VNbW2C2 (#6), on the lattice of TaNbW2C2 by DFT (PBEsol) -> electron-phonon coupling constant λ 0.331, electrons' mean free path at 300 K 7.881 nm
TiZrZn2 (Fm-3m), on the lattice of HfZrZn2 by DFT (r2SCAN) (remark: doubtful) -> electron-phonon coupling constant λ 0.096, electrons' mean free path at 300 K 14.41 nm
RhLiCu4 (#216) by DFT (r2SCAN) -> electron-phonon coupling constant λ 0.237, electrons' mean free path at 300 K 9.771 nm
Mo2C (#58) by DFT (PBEsol) -> electron-phonon coupling constant λ 0.637, electrons' mean free path at 300 K 4.289 nm [experiment: Mo2C (Pbcn): electron–phonon coupling constant 0.51 (polycrystal, by McMillan's formula, inverted McMillan formula)]
ordered Ta0.2Nb0.8N (#38), on the lattice of TaW4N5 by DFT (PBEsol) (remark: doubtful) -> electron-phonon coupling constant λ 0.088, electrons' mean free path at 300 K 28.19 nm
GeP2 (#205) by DFT (r2SCAN) -> electron-phonon coupling constant λ 0.314, electrons' mean free path at 300 K 13.18 nm
TaAl2 (Cmcm) by DFT (r2SCAN) -> electron-phonon coupling constant λ 0.267, electrons' mean free path at 300 K 13.48 nm
TiAgInSn (#47), on the lattice of ZrAgInSn by DFT (PBEsol) -> electron-phonon coupling constant λ 0.423, electrons' mean free path at 300 K 6.418 nm
Cu2STe (P-4m2), +2.4% biaxial strain in the (100) plane, other dimensions held by DFT (r2SCAN) -> electron-phonon coupling constant λ 0.431, electrons' mean free path at 300 K 6.783 nm
ordered W0.5Mo0.5Ru2Rh (#38), on the lattice of WMoRu4Ag2 by DFT (PBEsol) -> electron-phonon coupling constant λ 0.378, electrons' mean free path at 300 K 7.431 nm
rock-salt HfN (#225) by DFT (PBEsol) -> electron-phonon coupling constant λ 0.713, electrons' mean free path at 300 K 6.060 nm
AgAl5 (#12) by DFT (r2SCAN) -> electron-phonon coupling constant λ 0.477, electrons' mean free path at 300 K 12.84 nm